Calculated properties

r2SCAN+U predicts that Cu2CoB2O6 in P21/c has a cell volume per atom of 10 Å³ per atom. Experiment gives it a volume of 9.90 Å³/atom (diffraction).

r2SCAN+rVV10 gives RbMg4Bi2As in P4/mmm a cell volume per atom of 29 Å³ per atom.

DFT (r2SCAN) gives ternary skutterudite Co2Ge3Se3 a cell volume per atom of 18 Å³ per atom. Experiment gives Co2Ge3Se3 (R3) a volume of 17.86 Å³/atom (diffraction).

DFT (r2SCAN) predicts that NbV2Ru in Fm-3m has a cell volume per atom of 14 Å³ per atom.

DFT (r2SCAN) predicts that Tb (elemental terbium) in P63/mmc has a cell volume per atom of 32 Å³ per atom. When Tb (Im-3m) is measured, the volume is 32.48 Å³/atom (diffraction).

DFT (r2SCAN) gives BaPdIn in P213 a cell volume per atom of 31 Å³ per atom.

r2SCAN+rVV10 predicts that C4H7Al3FN2O12P3 in P-1 has a cell volume per atom of 12 Å³ per atom. As measured, it has a volume of 11.90 Å³/atom (293 K, diffraction).

DFT (r2SCAN) gives Ni3Ir in I4/mmm a cell volume per atom of 12 Å³ per atom.

r2SCAN+U predicts that InNpSnCl6 in P-31c has a cell volume per atom of 34 Å³ per atom.

DFT (r2SCAN) gives Mg3RhAg2 in P4/mmm a cell volume per atom of 17 Å³ per atom.

DFT (r2SCAN) gives NbMn2Pt in P4/mmm a cell volume per atom of 15 Å³ per atom.

DFT (r2SCAN) predicts that Ca6Pd3Cu in P21/m has a cell volume per atom of 27 Å³ per atom.

r2SCAN+rVV10 gives CdAu2Br8 in C2/c a cell volume per atom of 31 Å³ per atom.

DFT (r2SCAN) predicts that Li4SmY3S8 in R-3m has a cell volume per atom of 21 Å³ per atom.

DFT (r2SCAN) gives HfZrPd in P4/nmm a cell volume per atom of 20 Å³ per atom.

r2SCAN+rVV10 gives K5Pa3Te8 in R-3m a cell volume per atom of 37 Å³ per atom.

DFT (r2SCAN) gives Li3Y2ScS6 in C2/m a cell volume per atom of 20 Å³ per atom.

DFT (r2SCAN) gives Ca3RhZn3 in C2/m a cell volume per atom of 23 Å³ per atom.

DFT (r2SCAN) predicts that Ba2Zn6Ga3 in P-62m has a cell volume per atom of 22 Å³ per atom.

r2SCAN+U predicts that Ca2TaWO6 in R3 has a cell volume per atom of 12 Å³ per atom.

DFT (r2SCAN) gives ErAsTe in Pnma a cell volume per atom of 25 Å³ per atom. When it is measured, the volume is 24.27 Å³/atom (153 K, diffraction).

DFT (r2SCAN) predicts that Er3CoGaS7 in P63 has a cell volume per atom of 20 Å³ per atom.

r2SCAN+rVV10 gives BaGeS3 in C2/m a cell volume per atom of 26 Å³ per atom.

DFT (r2SCAN) predicts that ZrNiIn5 in P4/mmm has a cell volume per atom of 21 Å³ per atom.

r2SCAN+rVV10 gives Bi2CuHfS5 in Cmc21 a cell volume per atom of 21 Å³ per atom.

DFT (r2SCAN) predicts that Mg14TiCu in Amm2 has a cell volume per atom of 21 Å³ per atom.

DFT (r2SCAN) predicts that YSe2 (yttrium diselenide) in P4/nmm has a cell volume per atom of 23 Å³ per atom.

DFT (r2SCAN) gives monoclinic praseodymium scandium borate a cell volume per atom of 11 Å³ per atom. In experiments on it, the volume is 11.00 Å³/atom (diffraction).

r2SCAN+U gives Ba3GaPu2O9 in P3 a cell volume per atom of 15 Å³ per atom.

r2SCAN+rVV10 predicts that MoSeS3Cl in P-1 has a cell volume per atom of 22 Å³ per atom.

r2SCAN+rVV10 gives C18H4F4N4S4 in P-1 a cell volume per atom of 12 Å³ per atom. Experiment gives it a volume of 12.15 Å³/atom (93 K, diffraction).

DFT (r2SCAN) predicts that Zr3RhN in Cmcm has a cell volume per atom of 17 Å³ per atom.